Computed values

compound & symmetry & system & theory & magnetic moment [μB/atom] & experiment \\
\hline
WCo4 & No. 87 & - & r2SCAN+SOC & 1.06 & - \\
CaScMn2Ge2 & P-3m1 & spins parallel & AM05 & 1.02 & - \\
ZrFe2Sn & No. 225 & in the unit cell of ZrRu2Sn & r2SCAN+SOC & 1.07 & - \\
Sc3Cu4 & No. 139 & (001) biaxial strain, ε = -0.8% & r2SCAN+rVV10 & 0.15 & - \\
Sc5MnPd4 & P4/mmm & spins alternating (001) planes & r²SCAN & 0.00 & - \\
wolframite-type manganese molybdate & - & (001) biaxial strain, ε = -2.25% & MS-PBEl & 0.83 & - \\
Co7Pt & No. 225 & +3% (001) biaxial strain, out-of-plane dimension fixed & r²SCAN & 1.74 & - \\
Ta2Re2STe7 & No. 156 & - & HSE & 0.29 & - \\
MnFe11Co4Pd2Ni2 & No. 107 & in the unit cell of MnFe11Pt4Pd2Ni2 & GGA-PBEsol & 2.06 & - \\
CoNi12Cu3 & P4/mmm & - & PBEsol+SOC & 0.50 & - \\
RhCo7 & No. 187 & - & GGA-PBEsol & 1.51 & - \\
D022 VPt3 & No. 139 & - & HSE & 0.30 & saturation moment per atom = 0.025 μB (4.2 K, high-field magnetization to 150 kOe) \\
NbTa3Co7Cu & No. 156 & - & r²SCAN & 0.82 & - \\
FeCo4Sn5 & No. 123 & - & MGGAC & 0.46 & - \\
SrMn2F6 & No. 162 & - & HSE & 1.11 & - \\
IrIn2BiO8 & No. 65 & - & GGA-PBEsol & 0.13 & - \\